When an orthorhombic Rb2Se3(110) slab [#36] (12.5 Å thick film) is calculated with PBEsol, the surface energy is 0.18 J/m2.

We ran HSE06 on a nanosheet of monoclinic Bi2Sb2SeTe5 [#12] (2-layer) and found that its calculated band gap is 0.64 eV.

When monoclinic ordered Ta0.75Nb0.25S2 [#8] is calculated with PBE+D3(BJ), the lattice constant a is 6.604 Å, the lattice constant b is 23.37 Å and the lattice constant c is 3.297 Å.

We ran PBE on a β-silicon nitride(0001) slab (4.4 Å thick film) and found that its ionization energy is 5.96 eV.

We ran GW (G₀W₀@PBE) on S [P3121] and found that its calculated band gap is 3.07 eV. When S (Fddd) is measured, the band gap is 2.6 eV (300 K).

We ran GFN1-xTB (tight binding) on the neutral oxygen interstitial in hexagonal boron phosphide [#187] (supercell of 36 atoms) and found that its calculated gap between filled and empty levels is 0.080 eV.

When a monoclinic ordered Hf0.5Zr0.5O2(010) slab [#11] (7.2 Å thick film) is calculated with PBE, the electron affinity is 2.31 eV.

We ran PBEsol on a sheet of HfSnSeS3 and found that its work function is 6.20 eV.

When a trigonal MgCdZnO3(11-20) slab [#156] (6.7 Å thick film) is calculated with MACE-MPA-0 (machine-learned potential), the surface energy is 0.84 J/m2.

When a tetragonal In4GaAs2Bi3(100) slab [#119] (6.9 Å thick film) is calculated with LDA, the calculated band gap is 0.00 eV.

We ran PBEsol on triclinic Sn2Si7C [#1] and found that its calculated gap between filled and empty levels is 0.000 eV.

When orthorhombic carbon [#69] is calculated with LDA, the volume is 8.6 Å³/atom. Measurements on C (Fmmm) find a volume of 8.74 Å³/atom (diffraction).

When the (001) surface of ZrSi2 [Fddd] (8.9 Å film) is calculated with PBEsol, the surface energy is 1.87 J/m2.

When a nanosheet of monoclinic aluminum trichloride [#12] (1-layer slab) is calculated with PBE+D3(BJ), the electron affinity is 2.39 eV.

We ran PBEsol on monoclinic niobium diarsenide [#12] and found that its energy of formation is -0.60 eV/atom.

We ran PBE on neutral interstitial oxygen in cubic Hf3SnO8 [#215] (supercell of 24 atoms) and found that its largest shift of a host atom is 1.124 Å.